First-principles data

## orthorhombic RhVO$_{4}$ (rhodium orthovanadate) (Pnc2)
G0W0 with the Bethe-Salpeter equation (from r²SCAN) results
remark: estimated for the indirect exciton, with the direct one at 0.90 eV
theoretical optical gap E$_{opt}$ from G_0W_0 plus the Bethe-Salpeter equation: 0.55 eV

## orthorhombic LiMg$_{2}$MnO$_{4}$ (Cmce)
DFT-PBE results
net magnetic moment μ: 0.00 μB per atom

## VBr5 (Pmmn)
r²SCAN+D4 results
net magnetic moment μ: 0.00 μB per atom

## LiSiP (Imm2)
HSEsol results
atomic volume: 17.5 Å^3/atom

## triclinic ZrWO$_{4}$F$_{2}$ (P1)
DFT-r2SCAN results
net magnetic moment μ: 0.00 μB per atom

## tetragonal MgInAlTe$_{4}$ (I$\bar{4}$)
r²SCAN+rVV10 results
formation energy from the elements: -0.64 eV atom⁻¹

## monoclinic Lu$_{2}$Co$_{15}$Cu$_{2}$ (C2/m)
DFT-r2SCAN results
atomic volume: 12.5 Å^3/atom

## trigonal Sn$_{2}$Ge$_{5}$Te$_{2}$I$_{10}$ (P$\bar{3}$m1)
r²SCAN+rVV10 results
theoretical electronic band gap: 1.03 eV

## monoclinic Na$_{4}$(CO$_{3}$)F$_{2}$ (C2)
DFT-r2SCAN results
optical dielectric constant calculated with r2SCAN: 2.01

## triclinic Cu$_{2}$NiO$_{4}$ (P$\bar{1}$)
r²SCAN+U results
formation energy from the elements: -0.78 eV atom⁻¹

## LiY2F7 (P4/mbm)
DFT-PBE results
net magnetic moment μ: 0.00 μB per atom

## hexagonal Ca$_{2}$Pt$_{9}$B$_{5}$ (P$\bar{6}$m2)
DFT-r2SCAN results
theoretical electronic band gap: 0.00 eV

## cubic LaPtSb (F$\bar{4}$3m)
DFT-HSE06 results
theoretical E$_{g}$^dir: 0.87 eV
crystallographic density D$_{x}$: 9.57 g cm⁻³
E$_{hull}$ (compound itself excluded from the hull): 32 meV per atom

## tetragonal Ta$_{3}$MoS$_{2}$ (P4mm)
r²SCAN+rVV10 results
net magnetic moment μ: 0.00 μB per atom

## monoclinic Na$_{3}$Fe(CO$_{3}$)(PO$_{4}$) (sodium iron carbonate phosphate) (P2$_{1}$/m)
r²SCAN+U results
largest atom-resolved magnetic moment: 3.46 Bohr magnetons
J$_{s}$: 0.00 T
E(lowest non-FM order) − E(FM): -3 meV per magnetic atom

## hexagonal H$_{2}$SiO$_{2}$ (P6$_{1}$22)
DFT-r2SCAN results
atomic volume: 10.9 Å^3/atom

## rock-salt sodium fluoride (Fm$\bar{3}$m)
DFT-r2SCAN results
K: 55 GPa
shear modulus: 36 GPa
Young's modulus of elasticity: 88 GPa
experiment: bulk modulus = 48.53 GPa (NaCl structure, 298 K, from single-crystal elastic constants), shear modulus = 31.4 GPa (298 K, ultrasonic pulse superposition), Young's modulus = 76 GPa

## Ba2NiO4 (Pmn21)
r²SCAN+U results
crystallographic density D$_{x}$: 5.70 g cm⁻³
E$_{hull}$ (compound itself excluded from the hull): 109 meV per atom

## trigonal LuGaTeO$_{6}$ (P312)
r²SCANh results
theoretical E$_{g}$^dir: 5.15 eV
theoretical E$_{g}$ (with SOC): 4.95 eV
crystallographic density D$_{x}$: 7.32 g cm⁻³
E$_{hull}$ (compound itself excluded from the hull): -9 meV per atom

## K2NiO3 (Imma)
r²SCAN+U results
atomic volume: 14.1 Å^3/atom

## tetragonal Ba$_{2}$Sb (I4/mmm)
DFT-r2SCAN results
crystallographic density D$_{x}$: 5.03 g cm⁻³
E$_{hull}$ (compound itself excluded from the hull): 28 meV per atom
density of states at the Fermi level: 0.54 per eV per atom
experiment: density = 5.23 g/cm³ (La2Sb type, X-ray diffraction)

## trigonal LaGdAu$_{2}$Ge$_{2}$ (P3m1)
DFT-r2SCAN results
net magnetic moment μ: 0.00 μB per atom

## monoclinic CrCl$_{2}$ (chromous chloride) (P2$_{1}$/m)
r²SCAN+U+rVV10 results
largest atom-resolved magnetic moment: 3.38 Bohr magnetons
J$_{s}$: 0.00 T
E(lowest non-FM order) − E(FM): -49 meV per magnetic atom
experiment: CrCl2 (Pnnm): ordered moment = 3.68 μB (for Cr, 4.2 K)

## monoclinic SbAs$_{3}$Se$_{6}$ (P2$_{1}$)
r²SCAN+rVV10 results
net magnetic moment μ: 0.00 μB per atom

## orthorhombic KNaFeO(PO$_{4}$) (Pbcm)
DFT-r2SCAN results
net magnetic moment μ: 0.00 μB per atom

## cubic Cs$_{2}$CaVF$_{6}$ (Fm$\bar{3}$m)
DFT-r2SCAN results
net magnetic moment μ: 0.00 μB per atom

## tetragonal LaBiTe (P4/nmm)
DFT-HSE06 results
theoretical electronic band gap: 0.00 eV

## tetragonal NaNi$_{2}$VS$_{4}$ (P$\bar{4}$2m)
DFT-r2SCAN results
atomic volume: 22.5 Å^3/atom

## KTP-type potassium germanyl phosphate
HSEsol results
atomic volume: 12.3 Å^3/atom
experiment: volume = 12.42 Å³/atom (diffraction)

## monoclinic B$_{3}$AsO$_{6}$ (C2)
DFT-r2SCAN results
theoretical electronic band gap: 5.14 eV

## tetragonal BeNiS$_{2}$ (P$\bar{4}$m2)
r²SCAN+rVV10 results
theoretical electronic band gap: 0.41 eV

## monoclinic Rb$_{2}$NaAu$_{3}$Bi$_{2}$ (P2/m)
r²SCAN+rVV10 results
atomic volume: 30.2 Å^3/atom